{"compound": "GaAl₂BP₄", "space_group": "#25", "method": "PBEsol", "atomic volume [A^3/atom]": 17.9}
{"compound": "Hf₄CoAg", "space_group": "#123", "method": "optPBE-vdW", "atomic volume [A^3/atom]": 19.3}
{"compound": "cubic vanadium(IV) carbide", "method": "r2SCAN", "atomic volume [A^3/atom]": 8.9, "experiment": "volume 9.14 Å³/atom (diffraction)"}
{"compound": "rhombohedral graphite (C)", "space_group": "R-3m", "system": "at 2 GPa", "method": "vdW-DF3-opt1", "atomic volume [A^3/atom]": 8.3, "experiment": "C (R-3m) at ambient pressure: volume 8.74 Å³/atom (diffraction)"}
{"compound": "CsCl-type LaCd", "space_group": "Pm-3m", "method": "MACE-MPA-0 (machine-learned potential)", "atomic volume [A^3/atom]": 30.6, "experiment": "volume 29.66 Å³/atom (diffraction)"}
{"compound": "Mg₄TaNbN₆", "space_group": "#8", "method": "SevenNet-l3i5 (machine-learned potential)", "atomic volume [A^3/atom]": 13.5}
{"compound": "ordered InAs₀.₈P₀.₂", "space_group": "#44", "method": "r²SCAN+D3(BJ)", "atomic volume [A^3/atom]": 27.5}
{"compound": "Nb4CN3", "space_group": "P-3m1", "method": "PBEsol", "atomic volume [A^3/atom]": 10.6}